Formula & Symmetry & Case & Method & Remark & Result & measured \\
\hline
Co3Pd & P-6m2 & - & EAM (force field) & - & lowest optical phonon at the zone centre (negative if imaginary) 77.45 cm⁻¹ & - \\
PrCo₃Ga₂ & P6/mmm & - & DFT (PBE) & - & formation energy -0.31 eV per atom & - \\
rhombohedral ZrBr (zirconium bromide) & R$\bar{3}$m, #166 & (0001)-plane biaxial strain: +2.4% & PBE+D3(BJ) & - & strain normal to the (0001) plane -1.099 % & - \\
tetragonal Si$_{2}$CGe & I$\bar{4}$2d, #122 & (001)-plane biaxial strain: +2% & GLLB-SC & - & hole mass (harmonic mean over directions) 0.449 m_e & - \\
rock-salt InAs & - & (111)-plane biaxial strain: +1.6% & r2SCAN meta-GGA & - & volume 23.4 Å³ per atom & unstrained InAs (F-43m): volume 27.79 Å³/atom (diffraction) \\
monoclinic MnCoSb$_{4}$ (manganese cobalt antimonide) & P2/m, #10 & +1% strain applied along the [100] axis & MACE-MPA-0 (machine-learned potential) & - & volume 21.2 Å³ per atom & - \\
hexagonal Sc-V-Fe compound Sc$_{9}$V$_{4}$Fe & P6$_{3}$/mmc, #194 & - & DFT (PBE) & - & lattice constant a 8.562 Å; lattice constant c 8.905 Å & - \\
monoclinic TiSiO$_{4}$ & P2, #3 & ε$_{biax}$ = -1.5% in the (001) plane, all other strains zero & DFT (PBEsol) & doubtful & hole mass (harmonic mean over directions) 2.335 m_e & - \\